Simulation summary

1. In2Ag3Ge2 (C2/m): PET-OMat-S (machine-learned potential) (remark: doubtful) mean atomic volume 20.4 Å3/atom
2. Ta3Mo2CrN6 (P3m1), +0.5% isotropic strain within the (0001) plane: GGA-PBEsol mean atomic volume 10.0 Å3/atom
3. Au9In2Sn (P-3m1): r²SCAN mean atomic volume 18.6 Å3/atom
4. Pb3ZrHfSnO9 (Pm), +0.5% uniaxial strain along [100]: GGA-PBEsol mean atomic volume 14.1 Å3/atom
5. Mn2HgSn (Pmmm), +4.5% isotropic strain within the (100) plane: MACE-MPA-0 (machine-learned potential) mean atomic volume 19.2 Å3/atom
6. AgO4I (I-42m), -0.5% isotropic strain within the (001) plane: vdW-DF-C09 mean atomic volume 15.3 Å3/atom [measured: unstrained AgO4I (I41/a): volume = 14.51 Å³/atom (diffraction)]
7. Cu3Se2Te (P3m1): PET-OMat-S (machine-learned potential) mean atomic volume 21.4 Å3/atom
8. CsNaSe (F-43m): MACE-MPA-0 (machine-learned potential) mean atomic volume 42.2 Å3/atom [measured: CsNaSe (P4/nmm): volume = 33.56 Å³/atom (diffraction)]
9. zincblende GaN (F-43m), -1.2% isotropic strain within the (001) plane: Stillinger-Weber (force field) mean atomic volume 11.3 Å3/atom [measured: unstrained GaN (P63mc): volume = 11.52 Å³/atom (diffraction)]
10. Ge3Si3N8 (Pm), -0.75% uniaxial strain parallel to [010]: GGA-PBEsol mean atomic volume 11.3 Å3/atom
11. SrCu2O2 (I41/amd), +2% biaxial strain in the (001) plane: GGA-PBE mean atomic volume 15.6 Å3/atom
12. Ga3As2N5 (I-4m2): TPSS mean atomic volume 13.2 Å3/atom
13. Fe2Pd (I4/mmm): GGA-PBEsol mean atomic volume 12.6 Å3/atom
14. CdSnO2 (P4mm), at 1 GPa: PBEsol+D3 mean atomic volume 15.7 Å3/atom
15. BaSrZrHfO6 (Pmmm), under 7.5 GPa: GGA-PBEsol mean atomic volume 13.7 Å3/atom
16. GaNi2Al (Fm-3m): GGA-PBE mean atomic volume 12.2 Å3/atom
17. TaNb3C2N2 (Pmm2), +1.5% biaxial strain in the (001) plane: GGA-PBEsol mean atomic volume 11.2 Å3/atom
18. CdHg3S4 (P3m1): Stillinger-Weber (force field) mean atomic volume 25.1 Å3/atom
19. MgZnW2O8 (P2), +1% isotropic strain within the (001) plane: GGA-PBE mean atomic volume 11.5 Å3/atom
20. Al3PAs2 (I-4m2): GGA-PBEsol mean atomic volume 22.0 Å3/atom
21. Ti2Ta3Nb3C4 (P3m1), -0.5% uniaxial strain parallel to [0001]: GGA-PBEsol mean atomic volume 13.4 Å3/atom
22. LiSbSe2 (Cmme): GGA-PBE mean atomic volume 23.6 Å3/atom
23. TiSi3O8 (P3m1), +3% isotropic strain within the (10-10) plane: GGA-PBEsol mean atomic volume 19.2 Å3/atom
24. NbTiS3Se (P3m1): PBE+D3(BJ) mean atomic volume 19.1 Å3/atom
25. tsumoite (BiTe), -1% isotropic strain within the (0001) plane: PET-OMat-S+D3(BJ) (machine-learned potential) mean atomic volume 33.6 Å3/atom [measured: unstrained BiTe (P-3m1): volume = 33.94 Å³/atom (diffraction)]
26. InGa2Bi3 (P3m1), at 1.5 GPa: GGA-PBEsol mean atomic volume 32.6 Å3/atom
27. BaPCl (Cc): GGA-PBEsol mean atomic volume 29.5 Å3/atom
28. InBGaAl2As5 (R3m): PET-OMat-S (machine-learned potential) mean atomic volume 22.8 Å3/atom
29. KNbS2 (P6_3/mmc): r²SCAN mean atomic volume 20.3 Å3/atom [measured: volume = 19.65 Å³/atom (diffraction)]
30. Ca3InCrO6 (R-3c): PBE+U mean atomic volume 12.7 Å3/atom
31. SrPbTiSnO6 (Pmm2), -3% isotropic strain within the (001) plane: MACE-MPA-0 (machine-learned potential) mean atomic volume 13.5 Å3/atom
32. CoPt2Ni (Cmmm), -1% isotropic strain within the (010) plane: GGA-PBEsol mean atomic volume 12.8 Å3/atom